When a neutral interstitial H atom in tetragonal ZnNi$_{14}$Nb (P4/mmm) (32-atom cell) is calculated with r2SCAN, the electronic density of states near the Fermi level (within about 0.4 eV) is 0.931 states/eV per atom, the spin polarisation of the electronic states near the Fermi level is -66.01 %, the total spin magnetic moment of the cell is 13.14 μB and the maximum site-projected spin moment is 0.997 μB. We ran PBEsol on orthorhombic dilithium metasilicate (Cmc2$_{1}$) and found that its a-axis lattice constant is 9.391 Å, its cell length b is 5.382 Å and its cell length c is 4.666 Å. In experiments on Li2SiO3 (Cmc21), a = 9.394, b = 5.404, c = 4.649 Å (298 K, diffraction, on the paper's own axes).